A (010) slab of MoWNb in Fmm2 (6.8 Å film) was studied in DFT (PBE), where its work function equals 4.85 eV.
Within RPBE, a (110) slab of NaCl-type strontium sulphide (12.8 Å film) is found to have a calculated band gap of 2.22 eV. Measurements on bulk SrS (Fm-3m) find a band gap of 4.1 eV.
Sb substituting for As (site 2 of 3) in Ga4AlP2As3 in Cm (1 in 9) was studied in DFT-LDA, where its calculated widest gap near the Fermi level equals 0.629 eV and its calculated gap between filled and empty levels equals 0.629 eV.
Zn₂Cd₄Te₃S₃ in C2 was studied in DFT (PBEsol), where its mean electron mass equals 0.08 m_e.
Within HSE06 hybrid DFT, Sb_Se (site 2 of 4) in Hg₃Cd₃S₂Se₄ in P3m1 (8.33% Sb) is found to have a calculated gap between filled and empty levels of 0.000 eV.
Within r²SCAN+D3(BJ), a sheet of WSSe in P3m1 (1 layer) is found to have a mean electron mass of 0.33 m_e.
Within DFT (PBE), a (100) slab of BiMgK in P4/nmm (12.2 Å film) is found to have an electron affinity of 3.08 eV.
Within PET-OMat-S (machine-learned potential), a (11-20) slab of TaCuO₃ in R-3c (5.2 Å film) is found to have a surface energy of 0.69 J/m2.
Within DFT (PBEsol), TiSiC₂ in P3m1 is found to have a lattice constant a of 3.182 Å and a lattice constant c of 15.85 Å.
A (11-20) slab of nickel germanide in R-3m (9.8 Å film) was studied in PW91, where its density of states within about 0.2 eV of the Fermi level equals 0.581 states/eV per atom.
Within DFT-LDA, neutral V_Si in beta-NaFeO2-type magnesium silicon nitride (32-atom cell) is found to have a net spin moment of the cell of 3.999 μB and a largest spin moment on one atom of 0.797 μB.
A (010) slab of Zn₄CdS₄Te in R3m (8.0 Å film) was studied in DFT (PBE), where its electron affinity equals 3.86 eV.
Within PBE+D3(BJ), a freestanding sheet of SnTiS₄ in P2/m (1 layer) is found to have a cleavage energy of 0.40 J/m2.
Within DFT (PBEsol), SiCO4 in C2221 is found to have a bulk modulus of 54 GPa.
palladium thiophosphate in P-3m1 was studied in r²SCAN+D3(BJ), where its calculated smallest direct gap equals 1.825 eV.
Within PBE+D3, a (11-20) slab of Cd₂SnSe₂Te in P-3m1 (8.3 Å film) (remark: doubtful: the gap is so narrow that the bands may be crossed or inverted) is found to have a calculated smallest direct gap of 0.017 eV.
The (001) surface of Fe in Fd-3m (6.1 Å film) was studied in DFT (PBE), where its mean distance to the nearest neighbour equals 2.373 Å, its distance between the film's outermost nuclei equals 4.997 Å and its shortest distance between two atoms equals 2.184 Å.
Within MACE-MPA-0 (machine-learned potential), a neutral N vacancy (site 1 of 3) in Ga5AlN6 in P31m (36-atom cell, from the pure elements) is found to have a defect formation energy of 3.51 eV.
The (11-20) surface of MgCu3 in R-3m (6.8 Å film) was studied in DFT (PBEsol), where its surface energy equals 1.11 J/m2.
A sheet of BiSbSeTe2 in R3m (1 layer) was studied in PBE+D3(BJ), where its energy of formation equals -0.16 eV/atom.
zinc-blende Sn₀.₅Ge₀.₅ was studied in DFT-LDA (remark: doubtful), where its density of states within about 0.2 eV of the Fermi level equals 0.052 states/eV per atom.
Within DFT (PBE), Ba₂SbVO₆ in Pm is found to have a lattice constant a of 4.047 Å, a lattice constant b of 6.478 Å, a lattice constant c of 7.399 Å, a density of 4.834 g/cm³, a mean distance to the nearest neighbour of 2.026 Å and a β of the conventional cell of 105.8 °.
A (010) slab of Hf₃CN₂ in Immm (6.9 Å film) was studied in DFT (PBEsol), where its work function equals 2.48 eV.
WTaN₂ in P-6m2 was studied in TPSS, where its density of states within about 0.4 eV of the Fermi level equals 0.408 states/eV per atom.
Within DFT (PBEsol), a (10-10) slab of wurtzite aluminum nitride in P6₃mc (8.1 Å film) is found to have a calculated band gap of 2.59 eV. In the lab, bulk AlN (wurtzite, P63mc) shows a band gap of 5.9 eV (300 K).
Within DFT (PBEsol), a (0001) slab of SnMg₃ in P6₃/mmc (12.9 Å film) is found to have a work function of 3.64 eV.
Within rev-vdW-DF2, a sheet of orthorhombic GeS in Pnma (3 layers) is found to have an ionization energy of 5.09 eV. Experimentally, GeS (orthorhombic (GeS-type, Pnma)) has an ionisation energy of 5.7 eV (photoemission).
Ta_Mo (next to 6 S) in MoSSe in P-6m2 (1 in 8) was studied in r²SCAN+D3(BJ), where its substitution energy equals -0.90 eV.
Neutral V_Te (next to 1 Nb and 2 W) in a sheet of NbWTe₄ (36-atom cell, from the pure elements) was studied in SevenNet-l3i5 (machine-learned potential), where its defect formation energy equals 1.85 eV.
Within DFT (PBEsol), Zr₄CAs₄ in I4/mmm is found to have an energy of formation of -0.36 eV/atom.
Within PET-OMat-S (machine-learned potential), Cu_Cd in zinc-blende cadmium selenide (1 in 16) is found to have a substitution energy of 1.31 eV.
A (010) slab of Fe₂SbAsS₂ in Pc (5.8 Å film) was studied in DFT (PBE) (remark: doubtful), where its surface energy equals 0.92 J/m2.